{"formula": "IrNb4Ru5", "sg": "P-1", "xc": "r2SCAN+SOC", "computed VBM–CBM gap [eV]": 0.00}
{"formula": "C8Mo5Nb2Ta", "sg": "Pm", "xc": "HSE06", "computed VBM–CBM gap [eV]": 0.00}
{"formula": "(10-10) Mg3Rh4V surface", "sg": "R-3m", "case": "6.2 Å film", "xc": "HISS", "computed VBM–CBM gap [eV]": 0.00}
{"formula": "Ag3Cs4LiTe8Ti2", "sg": "C2", "xc": "r²SCAN", "computed VBM–CBM gap [eV]": 1.33}
{"formula": "C2Cu2N2SSe", "sg": "Pm", "xc": "HSE06", "computed VBM–CBM gap [eV]": 3.27}
{"formula": "Fr2Se", "case": "(110)-oriented slab, about 15 Å thick", "xc": "HSE12", "computed VBM–CBM gap [eV]": 2.15}
{"formula": "(010) Rh2W surface", "sg": "Pnma", "case": "6.5 Å film", "xc": "SOGGA", "computed VBM–CBM gap [eV]": 0.00}
{"formula": "(100) CdCu2S4Si surface", "sg": "I-42m", "case": "13.5 Å film", "xc": "r²SCAN", "computed VBM–CBM gap [eV]": 0.87, "experimental value": "bulk CdCu2S4Si (Pmn21): optical gap 2.52 eV (at an unstated temperature, by diffuse reflectance spectroscopy)"}
{"formula": "AsCuLiNa", "sg": "Ama2", "xc": "r²SCAN", "computed VBM–CBM gap [eV]": 0.59}
{"formula": "B4CoNi3", "sg": "Cm", "xc": "mBEEF", "computed VBM–CBM gap [eV]": 0.00}
{"formula": "(110) AuInPdY surface", "sg": "F-43m", "case": "4.8 Å film", "xc": "HSE06", "computed VBM–CBM gap [eV]": 0.00}
{"formula": "AgHgSI", "sg": "P212121", "case": "(010) surface, 3.8 Å film", "xc": "HSEsol", "computed VBM–CBM gap [eV]": 3.11}